DFT results

Compound; Symmetry; System; Functional; Result; observed
Co2 Ge6 Pt1; Immm; -; PBEsol; formation energy -0.27 eV atom⁻¹; -
ordered GeS0.25Se0.75; Pm; -1% uniaxial strain along [100]; PBEsol0; theoretical minimum direct band gap 2.171 eV; -
HgZn; P-6m2; -; PBEsol; lowest ω_opt(Γ) (< 0 if imaginary) 76.45 cm-1; -
ordered In0.5Ga0.5Se0.5Te0.5; R3m; +1.2% biaxial strain in the (0001) plane; HSE06@PBE; theoretical band-gap energy 0.42 eV; -
ordered Sc0.5Al0.5N; P2/m; -; PBEsol; mean distance d_avg of the 6 nearest atoms from the Al site 2.101 angstrom; -
rock-salt NaBr; Fm-3m; -; PBEsol; "hole effective mass (harmonic mean over directions) 0.957 m_e; modulus of rigidity (Hill average) 12.20 GPa; Hill-averaged Young's modulus 30.82 GPa; elastic tensor component C11 45.75 GPa; elastic tensor component C12 9.66 GPa"; shear modulus = 11 GPa (cubic, 293 K, polycrystalline average calculated from single-crystal elastic data), Young's modulus = 29 GPa, C11 = 39.7 GPa (NaCl type, single crystal, 298 K), C12 = 10.01 GPa (300 K)
Ge1 O8 Si2 Zr1; I-4; -; PBEsol; lowest ω_opt(Γ) (< 0 if imaginary) -70.38 cm-1; -
Ag3In; P-6m2; -; r2SCAN; θD from the mean sound velocity 193.2 K; -